DFT results

Crystal	Symmetry	Case	Functional	Remark	Result	observed
ordered BaTe₀.₂₅Se₀.₇₅	R3̄m	-	N12	-	harmonic mean of the directional hole effective masses 0.623 m_e	-
ordered Cd₀.₈₇₅Zn₀.₁₂₅Te	P3m1	-	HSE06	-	calculated minimum vertical band gap 1.548 eV	-
MoGaOI₄	C2	-	HSE06	-	highest spin magnetic moment among all atomic sites 0.681 μB	-
CsKMgSe₂	I4̄m2	-	r2SCAN	-	optical absorption threshold at 10 per micron 3.175 eV; reflectance (589 nm) 15.37 %; refractive index n (λ = 589 nm) 2.289; k (589 nm) 0.008; refractive index n (λ = 193 nm) 1.587; k (193 nm) 1.313	-
Nb₃Hg	Pm3̄n	-	vdW-DF2	-	calculated bandgap 0.00 eV	-
In₅P₃S₃	Pmm2	-	PBEsol+D3(BJ)	doubtful: it includes the strain energy of another functional's geometry	formation energy -0.34 eV per atom	-
Mg3GeTe4	I-42m	-	PBEsol	-	average electron effective mass 0.48 m_e	-
NaAgCdGeSe4	I-4	+0.5% uniaxial strain along [100]	PBEsol	without LO-TO splitting	ω_max(Γ) 270 cm-1	-
In₄Ni₄BiSb₃	P4̄3m	-	HSE06	without LO-TO splitting	ω_max(Γ) 184 cm-1	-
In₃AsO₄	P6₃	-	PBEsol	-	ρ_calc 5.320 g cm⁻³; mean distance to the closest neighbouring atom 1.961 angstrom; lattice parameter a 8.364 angstrom; length of lattice vector c 4.981 angstrom; mean distance d_avg of the 3 nearest atoms from the In site 2.443 angstrom	-
SrMgSe₂	R3̄m	under biaxial strain of +1.5% in the (0001) plane	PBEsol	-	strain-induced change in total energy 3.212 meV atom⁻¹; average in-plane stress (σ_xx + σ_yy)/2 (tensile > 0) 1.399 GPa	-
PbSn₃TeSe₃	Amm2	-	PBEsol	-	volume 28.2 Å³/atom	-
Y2AlInO6	Cm	-	r2SCAN	without LO-TO splitting	ω_max(Γ) 730 cm-1	-
LaZnSbN	R3m	-	r2SCAN	-	volume 23.1 Å³/atom	-
LuGaSe₂	R3̄m	-	HSE06	-	calculated minimum vertical band gap 1.894 eV	-
LaPdCu₄	Cmmm	-	r2SCAN	-	density of states within about 0.2 eV of the Fermi energy 0.468 states/eV per atom	-
D022 TaPt₃	I4/mmm	-	r2SCAN	-	formation energy -0.76 eV per atom	-
Hf₂TiSe₃Te₃	P3m1	+1.5% [112̄0] uniaxial strain	r2SCAN+D3(BJ)	without LO-TO splitting	ω_max(Γ) 267 cm-1	-
SrMg₂O₃	Immm	-	r2SCAN	-	volume 12.2 Å³/atom	-
TaPt₂	Cmcm	-	HSE06	-	volume 16.0 Å³/atom	volume = 15.90 Å³/atom (diffraction)
KLiO	F4̄3m	keeping the LiAgO lattice	r2SCAN	-	calculated minimum vertical band gap 4.611 eV	-
YTeBr	Pmmn	under biaxial strain of +1% in the (001) plane	LDA	-	strain-induced change in total energy 1.968 meV atom⁻¹; average in-plane stress (σ_xx + σ_yy)/2 (tensile > 0) 0.954 GPa	-
Zr₂RuIn	P4/mmm	under 4 GPa pressure	PBEsol+DMFT	-	largest local d moment surviving at long times in the paramagnet 0.083 μB; largest unscreened (instantaneous) d-shell local moment 1.489 μB; mass enhancement factor 1.028	-
Ru₅Pt	P6̄m2	-	PBEsol	-	lowest optical-branch frequency at the BZ center (negative for an imaginary mode) 72.48 cm-1; basal-plane ρ_e-ph at room temperature 8.725 μΩ·cm; 300 K lattice-scattering resistivity along c 14.37 μΩ·cm; λ_e-ph 0.444; electronic mean free path at room temperature 6.197 nm	-